DFT results

At the SOGGA level, BSi$_{2}$As (I$\bar{4}$2d) (under biaxial strain of +0.5% in the (100) plane) shows an average volume per atom of 16 Å³/atom. At the OFR2 level, ZnCuTiMg (F$\bar{4}$3m) (at 10 gigapascals) shows an average volume per atom of 14 Å³/atom. At the rVV10 level, B$_{4}$Se$_{4}$Cl$_{3}$F (Amm2) shows an average volume per atom of 23 Å³/atom. At the HSE06 level, NiCu$_{2}$SiO$_{4}$ (P2/m) shows an average volume per atom of 10 Å³/atom. At the PET-MAD-S 1.6 (machine-learned potential) level, Nb$_{2}$CuSb$_{3}$ (P$\bar{4}$m2) (-1.5% uniaxial strain parallel to [001]) shows an average volume per atom of 20 Å³/atom. At the r2SCAN level, LuY$_{5}$N$_{6}$ (C2/m) shows an average volume per atom of 14 Å³/atom. According to PBEsol, Be$_{2}$Cd$_{2}$STe$_{3}$ (P3m1) has an average volume per atom of 26 Å³/atom. According to HSE03, GaCo$_{2}$Y$_{3}$ (P4/mmm) has an average volume per atom of 22 Å³/atom. According to LDA, FeCoS2 (P-4m2) has an average volume per atom of 15 Å³/atom. At the r2SCAN level, Ru2PtAl3 (Cmmm) (at 3 GPa) shows an average volume per atom of 13 Å³/atom. According to HSE06, Ag2Au (I4/mmm) has an average volume per atom of 18 Å³/atom. At the TPSS level, Mn$_{2}$CaP$_{2}$ (P$\bar{3}$m1) (+1.5% uniaxial strain parallel to [0001]) (remark: doubtful) shows an average volume per atom of 17 Å³/atom. At the BLYP level, HfGa$_{2}$MgO$_{6}$ (R3) shows an average volume per atom of 11 Å³/atom. At the r2SCAN level, Al$_{3}$B$_{2}$P$_{3}$As$_{2}$ (R3m) (under biaxial strain of +0.75% in the (0001) plane) shows an average volume per atom of 18 Å³/atom. According to r2SCAN, PbGe$_{2}$STe$_{2}$ (Cm) has an average volume per atom of 28 Å³/atom. At the r2SCAN level, ZnRhV (P4/nmm) shows an average volume per atom of 13 Å³/atom. According to r2SCAN, AgCuS (P63/mmc) has an average volume per atom of 17 Å³/atom. In experiments on AgCuS (Pmc21), the volume is 17.63 Å³/atom (120 K, diffraction). According to SevenNet-0 (machine-learned potential), PbSrF$_{6}$ (Fm$\bar{3}$m) has an average volume per atom of 23 Å³/atom. When PbSrF6 (P42/mmc) is measured, the volume is 15.20 Å³/atom (diffraction). According to PBEsol, L12 Fe3Ga (Pm-3m) (+1% biaxial strain in the (001) plane) has an average volume per atom of 12 Å³/atom. In experiments on unstrained Fe3Ga (Pm-3m), the volume is 12.67 Å³/atom (diffraction). According to AM05, CaC$_{4}$O$_{4}$ (I4$_{1}$/amd) has an average volume per atom of 14 Å³/atom. According to r2SCAN, AlB$_{3}$Sb$_{4}$ (R3m) has an average volume per atom of 21 Å³/atom. At the PET-OMat-S (machine-learned potential) level, rutile GeO$_{2}$ (P4$_{2}$/mnm) (+1% uniaxial strain parallel to [001]) shows an average volume per atom of 10 Å³/atom. When unstrained GeO2 (P42/mnm) is measured, the volume is 9.26 Å³/atom (diffraction). According to vdW-DF-cx, Zn$_{6}$ZrHfY$_{4}$ (C2/m) has an average volume per atom of 20 Å³/atom. At the HISS level, WZrSi (Pnma) shows an average volume per atom of 17 Å³/atom. According to HISS, CsCl-type CuPd (under biaxial strain of -1% in the (111) plane) has an average volume per atom of 13 Å³/atom. Measurements on unstrained CuPd (Pm-3m) find a volume of 13.34 Å³/atom (diffraction). According to LDA, TaNaLi$_{2}$S$_{4}$ (P$\bar{4}$2m) (under biaxial strain of +1.5% in the (001) plane) has an average volume per atom of 30 Å³/atom. At the PBEsol level, TiFe$_{4}$Si$_{3}$ (P4/mmm) shows an average volume per atom of 11 Å³/atom. At the TM level, K2NiF4-type SnBa$_{2}$O$_{4}$ shows an average volume per atom of 16 Å³/atom. In experiments on it, the volume is 16.17 Å³/atom (diffraction). According to r²SCAN+rVV10, Ti2HgCl4 (C2/m) (at 2 GPa) has an average volume per atom of 22 Å³/atom. According to PBEsol, CuLaAg (P4/nmm) has an average volume per atom of 22 Å³/atom. According to vdW-DF2, CdSr$_{4}$ (Pm$\bar{3}$m) has an average volume per atom of 55 Å³/atom. According to r²SCAN+rVV10, Zn$_{2}$MnBa$_{2}$As$_{2}$O$_{2}$ (I4/mmm) has an average volume per atom of 19 Å³/atom.